SrAgBi (P63/mmc): theory against experiment

### Lattice constant c
| source | value | notes |
|---|---|---|
| experiment | 8.48 Å | diffraction |
| DFT-PBE | 8.781 Å | calculated |
| DFT-r2SCAN | 8.719 Å | calculated |

### Volume
| source | value | notes |
|---|---|---|
| experiment | 29.10 Å³/atom | diffraction |
| PET-OMAD-S (machine-learned potential) | 29.01 Å³/atom | calculated |
| r²SCAN+rVV10 | 29.54 Å³/atom | calculated |
| optB88-vdW | 30.36 Å³/atom | calculated |
| DFT-PBE | 30.95 Å³/atom | calculated |
| DFT-PBEsol | 29.03 Å³/atom | calculated |
| PET-MAD-S 1.6 (machine-learned potential) | 30.17 Å³/atom | calculated |
| DFT (LDA) | 27.81 Å³/atom | calculated |
| SCAN | 29.68 Å³/atom | calculated |
| DFT-r2SCAN | 30.26 Å³/atom | calculated |
| MACE-MPA-0+D3(BJ) (machine-learned potential) | 28.07 Å³/atom | calculated |

### Lattice constant a
| source | value | notes |
|---|---|---|
| experiment | 4.876 Å | diffraction |
| DFT-r2SCAN | 4.902 Å | calculated |
| DFT-PBE | 4.944 Å | calculated |